Calculated properties

Formula & Symmetry & measured & Functional & Enthalpy of formation [eV/atom] \\
\hline
tetragonal cadmium diarsenide (CdAs$_{2}$) & P4$_{3}$2$_{1}$2 & CdAs2 (I4122): formation enthalpy = -23.4 kJ/mol, or -0.0808 eV per atom (by electromotive force measurements) & PET-OMAD-S+D3(BJ) (machine-learned potential) & 0.1 \\